Computed values

- Re3Pt12Co (space group P4/mmm): PET-OMat-S (machine-learned potential) formation enthalpy 0.04 eV per atom
- monoclinic AgAuPbO2 (space group C2/c): GGA-PBEsol theoretical E_gap 0.50 eV
- RuPtCoAl3 (space group P4mm), +1.5% biaxial strain in the (001) plane: GGA-PBEsol ε_⊥ (normal to the (001) plane) -1.076 %
- orthorhombic trilead tetraoxide (space group Pbam), under biaxial strain of -0.5% in the (001) plane: optB88-vdW direction-averaged hole mass m_h (harmonic mean) 0.722 m_0
- beta-gallium sesquiselenide (space group Cc), -2% axial strain in the [001] direction: r²SCAN electron effective mass m* 0.18 m_0
- orthorhombic Ga2BPAs2 (space group Imm2): evGW0@PBEsol theoretical E_gap 1.02 eV
- triclinic Se2S (space group P1): rev-vdW-DF2 (remark: doubtful) direction-averaged hole mass m_h (harmonic mean) 0.650 m_0
- Ta2Co3NiSi4 (space group C222): GGA-PBEsol bulk modulus B_0 228 GPa
- monoclinic K2CAs2 (space group C2/m): HLE17 theoretical E_gap 1.78 eV
- Sr4Al6O12Te (space group I-43m): GGA-PBEsol electron effective mass m* 0.37 m_0
- monoclinic MgCdHg4P4 (space group C2/m): vdW-DF-cx (remark: doubtful: the average over energy may be far from the value at the Fermi level itself, and can even change the other way) average DOS within approximately ±0.2 eV of the Fermi level 0.165 states/eV per atom
- tetragonal triiron boride (space group I-42m): MVS magnetic moment 1.78 Bohr magnetons per atom
- orthorhombic GeSi6C (space group Amm2), -1.5% axial strain in the [001] direction: PET-MAD-S 1.6 (machine-learned potential) E_strained − E_unstrained 1.511 meV per atom, uniaxial stress (tension positive) -1.826 GPa
- trigonal TiPt2S2Se4 (space group P3m1), P = 1.5 GPa: r²SCAN+D3(BJ)-ATM average volume per atom 20.1 Å³ per atom
- triclinic C18H10Cl2 (space group P-1), P = 2 GPa: HSE06+D3(BJ) average volume per atom 9.3 Å³ per atom [experimental value: C18H10Cl2 (P-1) at ambient pressure: volume = 10.80 Å³/atom (293 K, diffraction)]
- orthorhombic Cr2Te (space group Cmcm): r²SCAN (remark: doubtful) theoretical E_gap 0.00 eV
- monoclinic Al5Ga3N4As4 (space group Cm): HSE average volume per atom 16.7 Å³ per atom
- cubic TaRuCu4 (space group F-43m): r²SCAN average DOS within approximately ±0.2 eV of the Fermi level 0.597 states/eV per atom, VRH shear modulus G 81.82 GPa, aggregate Young's modulus Y (VRH) 218.6 GPa, stiffness matrix element C11 364.4 GPa, stiffness matrix element C12 151.2 GPa, stiffness matrix element C44 68.48 GPa
- triclinic CaLa3Au2Si2 (space group P1): GGA-PBEsol average volume per atom 25.7 Å³ per atom
- tetragonal Cd4SSe2Te (space group P-4m2), +1% axial strain in the [001] direction: r²SCAN theoretical min. direct gap 0.901 eV
- monoclinic Sr2SnRuO6 (space group C2/m): LAK magnetic moment 0.20 Bohr magnetons per atom
- tetragonal FeIr4In3 (space group P4/mmm), (001) plane strained biaxially by +2.4%, remaining dimensions unchanged: PBEsol+DMFT maximum long-time d-shell magnetic moment in the paramagnetic phase 2.936 Bohr magnetons, maximum equal-time d-shell moment 3.071 Bohr magnetons
- WAlO4 (space group C2/m), +3% biaxial strain in the (100) plane, other dimensions held: DFT-LDA (remark: doubtful) electron effective mass m* 1.98 m_0
- triclinic K2In2IBr5 (space group P1): HSE Debye characteristic temperature from elastic data 113.4 K
- rhombohedral TiSn2Te6 (space group R-3), ordering with R3 symmetry, 67% of pairs unlike: rev-vdW-DF2 (remark: doubtful: it relaxed to a cell whose proportions differ from the given one's by over 8%) average DOS within approximately ±0.4 eV of the Fermi level 0.701 states/eV per atom, energy difference ΔE with respect to the R-3 arrangement having 67% dissimilar-atom pairs 1.493 meV per atom
- rhombohedral Y2MnZrS6 (space group R3), (10-10) plane strained biaxially by +1.6%, remaining dimensions unchanged: HSE theoretical E_gap 2.65 eV
- monoclinic Mg3SnPb2As3Sb3 (space group Cm), keeping the Cd3SnPb2As3Sb3 lattice: PET-MAD-S 1.6 (machine-learned potential) VRH shear modulus G 14.95 GPa, aggregate Young's modulus Y (VRH) 39.28 GPa, ν_H 0.313, isotropic aggregate V_P 3.281 km/s, transverse acoustic velocity v_T in polycrystalline form 1.710 km/s, Debye characteristic temperature from elastic data 178.8 K
- monoclinic ordered AlP0.6As0.4 (space group C2): PET-MAD-S 1.6 (machine-learned potential) VRH shear modulus G 44.41 GPa, aggregate Young's modulus Y (VRH) 111.0 GPa, ν_H 0.250, empirically estimated Vickers hardness 6.706 GPa, isotropic aggregate V_P 6.749 km/s, transverse acoustic velocity v_T in polycrystalline form 3.897 km/s
- hexagonal Nb4GaC2P (space group P-6m2): r²SCAN formation enthalpy -0.78 eV per atom
- tetragonal tungsten(IV) oxide (space group I4_1/amd): GGA-PBEsol formation enthalpy -1.87 eV per atom [experimental value: WO2 (P21/c): formation enthalpy = -589.5 kJ/mol (298.15 K)]
- ZrSiC2 (space group P63mc): GGA-PBEsol (remark: doubtful) static ε_r 20.0
- tetragonal Pd5Al (space group P4/mmm): GGA-PBEsol average DOS within approximately ±0.2 eV of the Fermi level 1.170 states/eV per atom